DFT results

| formula | symmetry | system | functional | result | observed |
|---|---|---|---|---|---|
| Bi1 Lu1 Se3 | Fddd, #70 | - | r2SCAN+rVV10 | formation energy -1.2 eV atom⁻¹ | - |
| Co4 Cs1 I1 S4 | Cmmm, #65 | - | r2SCAN | theoretical Eg 0.0 eV | - |
| Ac1 Cl3 I1 | P2_1, #4 | - | HSE06 | theoretical Eg 2.6 eV | - |
| O3 Ru1 Y1 | Pnma, #62 | bands: r2scan, kelvin: 600 | r2SCAN+DMFT on the frontier bands at 600 K, paramagnetic | screened local moment along a single axis in paramagnetic frontier-band DMFT 0.9 μB | - |
| LaNi2AsN | Cmcm | - | r2SCAN | bulk modulus B0 148 GPa | - |
| N2 Na1 Pa1 | I4_1/amd, #141 | without spin polarization | r2SCAN | modulus of rigidity 58 GPa; modulus of elasticity 154 GPa | - |
| Ag2 F7 Na1 | C2, #5 | - | a learned potential, on a structure that the potential relaxed and DFT didn't | equilibrium volume V0 from ML force field relaxation only (no DFT relaxation) 14.21 Å³ per atom; MLFF formation energy E_form of the MLFF-optimised structure without DFT re-optimisation -1.328 eV atom⁻¹; machine-learned force field energy above the hull of competing phases (MLFF-optimised geometry, not optimised by DFT) 63 meV/atom | - |
| Bi1 Na1 Tl2 | P4/mmm, #123 | - | anisotropic Eliashberg theory in PBEsol | superconducting critical temperature Tc (anisotropic Migdal–Eliashberg) 4.5 K | - |
| FeTiF8 | C2/m | element: Li | r2SCAN+U | mean potential for lithium intercalation 6.64 V; specific capacity Q at full Li insertion 102 mAh/g | - |
| silver(I) selenide | P6_3/mmc, #194 | - | PBE | V/N 83 Å³ per atom | Ag2Se (P212121): volume 19.86 Å³/atom (290 K, diffraction) |
| Cu1 Se3 Tl1 Zr1 | Cmcm, #63 | - | HSE06 | theoretical Eg 1.1 eV | - |
| Bi1 I1 O2 Sr1 | P2_1/m, #11 | - | r2SCAN+rVV10 | formation energy -2.0 eV atom⁻¹ | - |